Computed values

Task: estimate the HSE06 result for Ag1 Ca2 O6 W1 in P1.
Answer: magnitude of the largest Ag magnetic moment within atomic spheres 0.47 μB and magnitude of the largest O magnetic moment within atomic spheres 0.18 μB

Q: What does HSE06 give for Ba1 Mn1 O6 U1 in P312?
A: The magnitude of the largest Mn magnetic moment within atomic spheres is 2.64 μB.

Task: estimate the HSE06 result for InZr4S8 in F-43m.
Answer: magnitude of the largest Zr magnetic moment within atomic spheres 0.22 μB

Task: estimate the HSE06 result for F7 Tl4 W1 in C2/m.
Answer: magnitude of the largest W magnetic moment within atomic spheres 1.48 μB

Task: estimate the HSE06 result for K1 Mn1 O4 Rb2 in Imm2.
Answer: magnitude of the largest Mn magnetic moment within atomic spheres 1.57 μB

Q: What does HSE06 give for Cs2 F6 Ga1 V1 in R-3m?
A: The magnitude of the largest V magnetic moment within atomic spheres is 1.56 μB.

Task: estimate the HSE06 result for Mn2WO5 in C2/c.
Answer: magnitude of the largest Mn magnetic moment within atomic spheres 4.09 μB

Q: What does HSE06 give for Hg1 I6 Ta1 in C2/m?
A: The magnitude of the largest Ta magnetic moment within atomic spheres is 0.50 μB.

Task: estimate the HSE06 result for Fe1 O6 Pu1 Ra2 in Fm-3m.
Answer: magnitude of the largest Fe magnetic moment within atomic spheres 4.04 μB and magnitude of the largest Pu magnetic moment within atomic spheres 3.02 μB

Task: estimate the HSE06 result for Cl8 Mn2 Na1 Rb3 in P-3m1.
Answer: magnitude of the largest Mn magnetic moment within atomic spheres 4.28 μB

Measurements on TmMnO3 (Pnma) find an ordered moment of 3.75 μB (for Mn, at 2 K, by neutron diffraction, on a powder).
Task: estimate the HSE06 result for thulium manganite in Pnma (remark: 4f moments left out).
Answer: magnitude of the largest Mn magnetic moment within atomic spheres 3.32 μB

Task: estimate the HSE06 result for Cr1 O4 Ru1 in Cmmm.
Answer: magnitude of the largest Cr magnetic moment within atomic spheres 2.20 μB, magnitude of the largest Ru magnetic moment within atomic spheres 1.44 μB and magnitude of the largest O magnetic moment within atomic spheres 0.20 μB

Q: What does HSE06 give for Al1 Co1 Cu1 O4 in P4_122?
A: The magnitude of the largest Cu magnetic moment within atomic spheres is 0.78 μB.

Q: What does HSE06 give for Ba1 Br8 Nb1 Tl2 in P2/m?
A: The magnitude of the largest Nb magnetic moment within atomic spheres is 0.70 μB.

Q: What does HSE06 give for Ca1 Co1 F4 in I4/mcm?
A: The magnitude of the largest Co magnetic moment within atomic spheres is 2.64 μB.

Q: What does HSE06 give for Ag1 As1 F7 in Imma?
A: The magnitude of the largest Ag magnetic moment within atomic spheres is 0.59 μB.

Q: What does HSE06 give for Tl2CdCoF6 in P2/m?
A: The magnitude of the largest Co magnetic moment within atomic spheres is 2.65 μB.

Q: What does HSE06 give for BaOs2O8 in C2/m?
A: The magnitude of the largest Os magnetic moment within atomic spheres is 0.30 μB and the magnitude of the largest O magnetic moment within atomic spheres is 0.10 μB.

Q: What does HSE06 give for Br5 Cs1 Mn1 Tl2 in I4/mcm?
A: The magnitude of the largest Mn magnetic moment within atomic spheres is 4.41 μB.

Q: What does HSE06 give for Br1 Ce1 Cl2 in P2_1/m?
A: The magnitude of the largest Ce magnetic moment within atomic spheres is 0.99 μB.

Measurements on Ba2 Co1 La2 O12 Te2 (R-3) find an ordered moment of 0.63 μB (for Co, 1.6 K, powder neutron diffraction).
Q: What does HSE06 give for Ba2 Co1 La2 O12 Te2 in R-3?
A: The magnitude of the largest Co magnetic moment within atomic spheres is 2.63 μB.

Task: estimate the HSE06 result for Br6 Sn2 V1 in P2_1/c.
Answer: magnitude of the largest V magnetic moment within atomic spheres 2.57 μB

Task: estimate the HSE06 result for Cr2 La1 O8 Pr1 in I-4m2 (remark: 4f moments left out).
Answer: magnitude of the largest Cr magnetic moment within atomic spheres 0.76 μB

Task: estimate the HSE06 result for Ag2 Cl8 Cu3 in P-1.
Answer: magnitude of the largest Cu magnetic moment within atomic spheres 0.66 μB and magnitude of the largest Cl magnetic moment within atomic spheres 0.14 μB

Q: What does HSE06 give for Fe6 O13 Sr4 in Iba2?
A: The magnitude of the largest Fe magnetic moment within atomic spheres is 3.85 μB and the magnitude of the largest O magnetic moment within atomic spheres is 0.22 μB.

Q: What does HSE06 give for Mg3 N4 Tc1 in Pmn2_1?
A: The magnitude of the largest Tc magnetic moment within atomic spheres is 0.47 μB.

Experiment gives CrCl3 (R-3) an ordered moment of 2.86 μB (for Cr, at 5.5 K, by neutron diffraction, on a single crystal).
Task: estimate the HSE06 result for rhombohedral chromic chloride.
Answer: magnitude of the largest Cr magnetic moment within atomic spheres 2.77 μB

Task: estimate the HSE06 result for Nb2 O7 U1 in Cmcm.
Answer: magnitude of the largest U magnetic moment within atomic spheres 1.69 μB

Task: estimate the HSE06 result for Cl2 Co1 Cu3 H6 O6 in P2_1.
Answer: magnitude of the largest Co magnetic moment within atomic spheres 2.65 μB and magnitude of the largest Cu magnetic moment within atomic spheres 0.77 μB

Task: estimate the HSE06 result for Cu(C2SO4F3)2·4H2O in P-1.
Answer: magnitude of the largest Cu magnetic moment within atomic spheres 0.78 μB

Task: estimate the HSE06 result for Rb3LiHg2F9 in P-3m1.
Answer: magnitude of the largest Hg magnetic moment within atomic spheres 0.17 μB and magnitude of the largest F magnetic moment within atomic spheres 0.12 μB

Task: estimate the HSE06 result for Br6 Mn1 Sn1 Sr1 in P-31c.
Answer: magnitude of the largest Mn magnetic moment within atomic spheres 4.56 μB